Calculated properties

r²SCAN predicts that erbium cobaltite perovskite (remark: 4f moments left out) has a net magnetization of 0.0 μB per atom. r²SCAN gives SrRh2BeSi [I4mm] a bulk modulus B of 68 GPa. PBE gives hexagonal UGa2 [P6/mmm] an E_f of -0.1 eV atom⁻¹. Experimentally, it has a formation enthalpy of -121.2 kJ/mol, or -0.4187 eV/atom (298.15 K, liquid gallium solution calorimetry). r2SCAN+rVV10 gives monoclinic aluminum oxyhydroxide [P2_1] a net magnetization of 0.0 μB per atom. r²SCAN predicts that monoclinic LiPbSbTe3 [Cm] has a net magnetization of 0.0 μB per atom. r2SCAN+rVV10 predicts that orthorhombic In3AlAs2P2 [Pmc2_1] has an average volume per atom of 25 Å3/atom. r2SCAN+D4 predicts that SBr4 [P-43m] has a density ρ of 3.39 g/cm³. r²SCAN predicts that orthorhombic CsK2AuO2 [Pnma] has a net magnetization of 0.0 μB per atom. r²SCAN gives Co2HTeO6 [P21] a net magnetization of 0.0 μB per atom. r²SCAN gives MnS [P4/nmm] a computed direct gap E_g^dir of 2.28 eV. PBEsol predicts that TiNbW2O8 [Cm] has an average volume per atom of 11 Å3/atom. r2SCAN+rVV10 gives rhombohedral TiSnO3 [R3m] a net magnetization of 0.0 μB per atom. PBE predicts that ZrCoH3 [Cmcm] has a shear modulus of elasticity of 70 GPa and a Young's modulus (Y) of 181 GPa. PBE predicts that Rb2MnVF6 [Fm-3m] has a density ρ of 4.21 g/cm³, an energy above the lowest-energy combination of other phases of 75 meV per atom and a cohesive energy per atom of 4.37 eV atom⁻¹. r²SCAN predicts that monoclinic YbMgC3 [C2/m] has a bulk modulus B of 87 GPa. r2SCAN+rVV10 gives Bi4GeTe7 [P-3m1] a net magnetization of 0.0 μB per atom.